C₆Cl₄Ru₂Te₆ (C2/m) (at 2 GPa) was studied in rVV10, where its V/N equals 26.9 A^3/atom. Within PET-MAD-S 1.6 (machine-learned potential), CGe₃Nb₂Si₂ (Cmm2) is found to have a V/N of 17.5 A^3/atom. Within r²SCAN, NbIrSi (Pnma) is found to have a V/N of 14.8 A^3/atom. When it is measured, the volume is 14.76 Å³/atom (diffraction). Within PBEsol, W3CrO12 (Cm) (+2% biaxial strain in the (001) plane) is found to have a V/N of 13.9 A^3/atom.